First-principles data

With G0W0 from HSE06 with spin-orbit coupling, we obtain for BaSrAuN (Cmcm) a signed inversion gap at the G0W0 level (negative when bands are inverted) of 0.77 eV, a G₀W₀ margin of the topological class of 0.77 eV and a persistent inversion energy in the single-shot GW approximation of 0.77 eV. Calculations on CaAg2HfO4 (C2/m) with r2SCAN yield a ρ_calc of 6.74 g/cm3, an energy relative to competing phases of 33 meV/atom and a cohesion energy of 5.50 eV atom⁻¹. With r2SCAN, we obtain for Li₃Pm₂TlSn (R3m, #160) (remark: 4f levels left out) a theoretical band gap of 0.0 eV. Calculations on HfAl₄GeSb (P2₁/c, #14) with r2SCAN yield a formation enthalpy of -0.2 eV atom⁻¹. Calculations on CoMnIn₂O₆ (Pm, #6) with r2SCAN+U (remark: the magnetic order is undecided) yield a magnetic moment per atom of 0.4 Bohr magnetons per atom. Calculations on CuPtMo₂S₆ (C2/m, #12) with r2SCAN+rVV10 (remark: the magnetic order is undecided) yield a magnetic moment per atom of 0.0 Bohr magnetons per atom. With r2SCAN+rVV10, we obtain for Ni₂N₃O₃F₇ (P1, #1) a modulus of rigidity of 21 GPa and a Young's modulus of elasticity of 53 GPa. Calculations on BaCo₂SnN₂ (P2₁/c, #14) with r2SCAN yield a ρ_calc of 6.15 g/cm3, an energy relative to competing phases of 1 meV/atom, a cohesion energy of 4.40 eV atom⁻¹ and a total density of states (TDOS) at EF of 0.28 per eV per atom. With r2SCAN, we obtain for ScAl₃C₃ (Pnma, #62) a ρ_calc of 3.32 g/cm3, an energy relative to competing phases of -85 meV/atom and a cohesion energy of 5.88 eV atom⁻¹. Calculations on FeCoSi (Pnma, #62) with r2SCAN yield a cell volume per atom of 11 Å³/atom. With r2SCAN+rVV10, we obtain for NaRh₂NbO₆ (P2₁/m, #11) a formation enthalpy of -1.8 eV atom⁻¹. Calculations on TaOI₂Cl (C2/m, #12) with r2SCAN+rVV10 yield a magnetic moment per atom of 0.0 Bohr magnetons per atom. Calculations on Na₁₂Li₃Nb₄O₁₆ (I4̄3m, #217) with r2SCAN (remark: the magnetic order is undecided) yield a magnetic moment per atom of 0.1 Bohr magnetons per atom. With r2SCAN, we obtain for a (3 1 0)-oriented surface of Ta₃W (Pm3̄n, #223) a surface energy γ of 2.9 J/m^2. Calculations on NiSnTe (P213) with HSE06 with spin-orbit coupling yield a SOC-included electronic gap at the HSE06 level of 0.00 eV. Calculations on Na₄CuO₃ (Cm, #8) with r2SCAN+U yield a magnetic moment per atom of 0.0 Bohr magnetons per atom. With r2SCAN+rVV10, we obtain for BeNiHfS₄ (P3m1, #156) a magnetic moment per atom of 0.0 Bohr magnetons per atom. With r2SCAN, we obtain for Sc₃MgSi (Amm2, #38) a ρ_calc of 2.85 g/cm3, an energy relative to competing phases of 70 meV/atom, a cohesion energy of 4.07 eV atom⁻¹ and a total density of states (TDOS) at EF of 0.63 per eV per atom. Calculations on NbCo₃P₂ (Pmn2₁, #31) with r2SCAN+rVV10 yield a magnetic moment per atom of 0.4 Bohr magnetons per atom. With r2SCAN+rVV10, we obtain for BeP2 (I-42d) a cell volume per atom of 17 Å³/atom. With r2SCAN, we obtain for Ru7Si8 (R3) a formation enthalpy of -0.6 eV atom⁻¹. Calculations on CoAgGe (P21/c) with r2SCAN yield a formation enthalpy of 0.0 eV atom⁻¹. With r2SCAN+rVV10, we obtain for Mg₂(BO₃)(OH) (Pna2₁, #33) a formation enthalpy of -2.6 eV atom⁻¹. Calculations on palladium(II) disulfate (PdS₂O₇) (P6₃/m, #176) with vdW-DF-cx yield a ρ_calc of 2.30 g/cm3 and an energy relative to competing phases of 30 meV/atom. In experiments on MnWO4 (wolframite, monoclinic P2/c), the ordered moment is 4.5 μB (for Mn, 9 K, neutron diffraction). With r2SCAN+U, we obtain for MnWO4 (I41md) a largest local moment of 4.06 Bohr magnetons, a volume magnetization μ0M of 0.00 T and an energy gain of the FM state over the most stable alternative spin configuration of -11.7 meV per magnetic atom. Experiment gives CaAl2O4 (orthorhombic) a density of 2.98 g/cm³ (single crystal). Calculations on CaAl2O4 (R-3m) with r2SCAN yield a ρ_calc of 3.34 g/cm3 and a cohesion energy of 6.08 eV atom⁻¹. Calculations on SrOs2O6 (P-31m) with HSE06 yield a theoretical min. direct gap of 2.47 eV. With r2SCAN+rVV10, we obtain for nickel(III) sulfide (Ni₂S₃) (Pmmn, #59) a magnetic moment per atom of 0.0 Bohr magnetons per atom. With r2SCAN+rVV10, we obtain for Zn₃AlAs₃ (P4̄m2, #115) a magnetic moment per atom of 0.0 Bohr magnetons per atom. In the lab, BaSe (Fm-3m) shows a smallest direct gap of 3.66 eV (NaCl structure, 2 K, at X). With HSE06, we obtain for B1 barium selenide a theoretical min. direct gap of 3.04 eV. With r2SCAN, we obtain for Li₆SeS₃ (R3̄, #148) a ρ_calc of 1.98 g/cm3, an energy relative to competing phases of 112 meV/atom and a cohesion energy of 3.33 eV atom⁻¹. With r2SCAN, we obtain for LaCr₃ (C2/m, #12) a largest local moment of 3.66 Bohr magnetons, a volume magnetization μ0M of 0.00 T, a magnitude of the spin polarization at the Fermi level of 0.00 % and an energy gain of the FM state over the most stable alternative spin configuration of -588 meV per magnetic atom.